DFT results

ZrCo2 (Fd-3m), (001) plane strained biaxially by +1.5%, remaining dimensions unchanged
functional: PBEsol
mean distance to the nearest neighbour: 2.560 Å
shortest distance from Zr to its first shell of neighbours: 2.830 Å
longest distance from Zr to its first shell of neighbours: 2.978 Å

h-boron nitride (P6_3/mmc), ε_[11-20] = +1%, uniaxial
functional: LDA
remark: doubtful
hole mass (harmonic mean over directions): 0.932 m_e

SnGeSi2O8 (P1)
functional: HSE06@PBE
theoretical smallest direct gap: 5.373 eV

MoSe2, sheet, -1.5% biaxial strain in its plane
functional: PET-OMAD-S (machine-learned potential)
lowest optical phonon at the zone centre (negative if imaginary): 164.8 cm⁻¹

TaVO5 (P2_1/m), ε_[100] = +0.5%, uniaxial
functional: PET-OMat-S (machine-learned potential)
energy relative to the unstrained cell: 0.156 meV/atom
uniaxial stress, positive in tension: 0.712 GPa

gold (Fm-3m)
functional: r²SCAN
density of states within about 0.2 eV of the Fermi level: 0.271 states/eV per atom
mean Fermi velocity: 14.23 10⁵ m/s
shear modulus (Hill average): 19.10 GPa
Young's modulus (Hill average): 55.04 GPa
elastic constant C11: 170.3 GPa
elastic constant C12: 147.6 GPa
expt.: shear modulus 27.8 GPa (298 K), Young's modulus 80 GPa (fcc, 293 K), C11 186 GPa (single crystal, 298 K, adiabatic), C12 157 GPa (fcc)

In3Al2GaSe6, sheet, +1.5% biaxial strain in its plane
functional: WC
theoretical band gap: 1.6 eV

W2MoReS8 (P-6m2)
functional: PBE+D3(BJ)
lattice constant a: 3.149 Å
lattice constant c: 24.07 Å
density: 7.284 g/cm³
mean distance to the nearest neighbour: 2.402 Å
shortest distance from S to its first shell of neighbours: 2.395 Å
longest distance from S to its first shell of neighbours: 2.408 Å

ordered AlP0.2As0.8 (Cm)
functional: r²SCAN
remark: doubtful
mean electron effective mass: 0.32 electron masses

calcium telluride (P6_3/mmc)
functional: PBEsol
volume: 32 Å³ per atom
expt.: CaTe (Fm-3m): volume 31.93 Å³/atom (diffraction)

BaSrHf2O6 (Fm-3m)
functional: B3LYP
theoretical smallest direct gap: 5.659 eV

HfNbN2 (P-6m2)
functional: SCAN
density of states within about 0.2 eV of the Fermi level: 0.327 states/eV per atom
mean Fermi velocity: 4.784 10⁵ m/s

Ti2Mo2CN (I-4m2), under an applied pressure of 3 GPa
functional: r²SCAN
lattice constant a: 4.230 Å
lattice constant c: 8.370 Å
density: 6.956 g/cm³
mean distance to the nearest neighbour: 2.018 Å
shortest distance from Ti to its first shell of neighbours: 2.042 Å
longest distance from Ti to its first shell of neighbours: 2.115 Å

Cu2HgSiSe4 (I-4), -2.4% equibiaxial strain in (001)
functional: PBE
remark: doubtful
mean in-plane stress, positive in tension: -1.635 GPa

V2HfSi (Fm-3m)
functional: LDA
remark: doubtful
density of states within about 0.2 eV of the Fermi level: 0.940 states/eV per atom
mean Fermi velocity: 1.920 10⁵ m/s

CsRbCl2 (P4/mmm), +2% biaxial strain in the (001) plane, other dimensions held
functional: PBE
mean distance to the nearest neighbour: 3.582 Å
shortest distance from Cl to its first shell of neighbours: 3.560 Å
longest distance from Cl to its first shell of neighbours: 4.263 Å